Simulation summary

r2SCAN predicts that Sr4ZnCdBi4 (space group #8) (biaxially strained by +3.6% in the (001) plane, cell otherwise fixed) has an average nearest-neighbor distance ⟨d_NN⟩ of 3.162 Å, a shortest Cd nearest-neighbour distance of 3.012 Å and a longest center-to-vertex distance in the Cd coordination polyhedron of 3.155 Å. LDA gives BiAsO4 (space group I41/a) an atomic volume of 12.2 Å3/atom. In the lab, BiAsO4 (I41/a) shows a volume of 12.58 Å³/atom (diffraction).